First-principles data

* beta-cristobalite O2Si(110) (I-42d, tetragonal), slab thickness = 7.1 Å: PBE calculated lowest direct bandgap 3.596 eV; vs expt.: bulk O2Si (P42/mnm): optical gap = 8.75 eV (single crystal, 290 K, optical absorption threshold)
* AlBNP (P-6m2): PBEsol+D3(BJ) average volume per atom 13.4 A^3/atom
* AlN(110) (F-43m, cubic), slab thickness = 15.5 Å: PBEsol ionization energy 5.73 eV; vs expt.: AlN (P63mc): ionisation energy = 9.5 eV (air-exposed epitaxial film, unchanged after sputter and anneal, synchrotron ARUPS)
* CClLaN2(010) (P2_1/m, monoclinic), slab thickness = 4.0 Å: PBEsol mean NN distance 1.779 Å, slab thickness between the outermost nuclei 3.847 Å, shortest interatomic distance 1.213 Å
* ReSTe (R3m, rhombohedral): r²SCAN+rVV10 average volume per atom 20.8 A^3/atom; vs expt.: ReSTe (F-43m): volume = 21.19 Å³/atom (diffraction)
* VCr2S2Te4, sheet: PBEsol magnetic moment 0.17 μB/atom
* HfO8TiW2 (Cmm2, orthorhombic): PBE ΔEf -2.46 eV/atom
* B6Sr(311) (Pm-3m, cubic), slab thickness = 5.0 Å: PBEsol (remark: doubtful: the gap is so narrow that the bands may be crossed or inverted) calculated lowest direct bandgap 0.218 eV; vs expt.: bulk B6Sr (cubic hexaboride (CaB6 type), Pm-3m): band gap = 1.0 eV (20 K, ARPES)
* 3C-SiC (F-43m): HSE06@PBE calculated lowest direct bandgap 5.770 eV; vs expt.: smallest direct gap = 6.0 eV (cubic, 300 K)
* Pt: r2SCAN average volume per atom 15.3 A^3/atom; vs expt.: volume = 15.09 Å³/atom (diffraction)
* MoN2Zr (P-6m2, hexagonal): SevenNet-0 (machine-learned potential) ΔEf -0.88 eV/atom
* CaSi2Zn2 (Imm2, orthorhombic), neutral native Si interstitial (Si(i)), 25-site supercell: optB88-vdW electronic DOS in a window of about ±0.4 eV centered on the Fermi energy 0.271 states/eV per atom
* N6NbTa5 (P-62m, hexagonal): SCAN electronic DOS in a window of about ±0.4 eV centered on the Fermi energy 0.112 states/eV per atom
* LaLuNbO8Ta (P2, monoclinic): PBEsol ΔEf -3.27 eV/atom
* hexagonal close-packed Pb(0001), slab thickness = 8.7 Å: PW91 electronic DOS in a window of about ±0.2 eV centered on the Fermi energy 0.858 states/eV per atom
* pyrite-type PdSe2: PBEsol (remark: doubtful: it includes the strain energy of another functional's geometry) ΔEf -0.28 eV/atom
* Si3Ta2Ti3 (Ama2, orthorhombic), Sb dopant on a Si site (SbSi) (site 3 of 3), sublattice concentration 1/12: PBEsol electronic DOS in a window of about ±0.4 eV centered on the Fermi energy 0.756 states/eV per atom
* BaNbSbO6 (P312): PBEsol electron band mass 0.59 m_e
* Cu(110), slab thickness = 3.8 Å: PBE (remark: doubtful: it includes the strain energy of another functional's geometry) E_surf 1.52 J/m2; vs expt.: Cu (Fm-3m): mean surface energy = 1.72 J/m² (polycrystal)
* BaS3Ta(10-10) (P6_3/mmc, hexagonal), slab thickness = 12.0 Å: PBEsol work function Φ 2.96 eV
* AuAg3 (C2/m), (001) surface, 14.7 Å film: LDA mean NN distance 2.789 Å, slab thickness between the outermost nuclei 13.71 Å, shortest interatomic distance 2.742 Å
* Ti, (11-20) film, about 9 Å thick, with Al for the outermost Ti: PBE mean NN distance 2.794 Å, z_max − z_min of the atomic positions 7.244 Å, separation between a replacement atom and the closest atom in the rest of the thin film 2.779 Å
* AgCo2Cu4(100) (C2/m, monoclinic), slab thickness = 15.8 Å: PBE work function Φ 4.51 eV
* Mg3Se4Sr (Pm-3m, cubic): PBEsol (remark: doubtful) εs 35.2